First-principles data

Formula; Symmetry; Case; Theory; Result; observed
Ruddlesden–Popper Nb2SrLi2O7; I4/mmm; -; GGA-PBEsol; directionally averaged hole effective mass (harmonic mean) 1.596 m_e; -
CdPbHg2Se4; P3m1; 1 + 1 superlattice; GGA-PBE; electron effective mass m* 0.09 m_e; -
Sc2AlInN4; I-4m2; 1 + 1 superlattice; SevenNet-0+D3(BJ) (machine-learned potential); cell volume per atom 11.0 Å³/atom; -
ZrHfCN; P3m1; -; vdW-DF-cx; theoretical energy gap 0.00 eV; -
NaCl-type MgTe; -; -; GGA-PBEsol; formation enthalpy -0.86 eV/atom; MgTe (phase not stated): formation enthalpy = -50 kcal/mol (298 K)
antifluorite Na2Se; -; -; GGA-PBEsol; cell volume per atom 25.9 Å³/atom; volume = 26.31 Å³/atom (diffraction)
ZrSnGeSiO8; Pm; 1 + 1 superlattice; r²SCAN; directionally averaged hole effective mass (harmonic mean) 1.700 m_e; -
NbSSe; R3m; -; DFT-LDA; density of electronic states g(E) within roughly 0.4 eV on either side of the Fermi level 0.696 states/eV per atom; -
Pd2GeSi; Pmn21; -; GGA-PBE; formation enthalpy -0.49 eV/atom; -
Ga2TeSe; -; two-dimensional (2D) nanosheet; PBE+D3(BJ); "a-axis lattice constant 3.933 angstrom; average nearest-neighbor distance ⟨d_NN⟩ 2.519 angstrom; thickness between the outermost atoms 4.919 angstrom"; -
Ag2K4AsP; C2/m; 2/2 superlattice; r²SCAN; "density 3.430 g/cc; average nearest-neighbor distance ⟨d_NN⟩ 2.926 angstrom; a-axis lattice constant 7.815 angstrom; b 9.909 angstrom; lattice constant c 11.95 angstrom; ∠(a, c) of the conventional cell 90.03 deg"; -
CdCl2; -; two-dimensional (2D) nanosheet, 2L, θ = 180°, Cl aligned over a deeper Cl atom; r2SCAN+rVV10; ionization potential (IP) 8.37 eV; -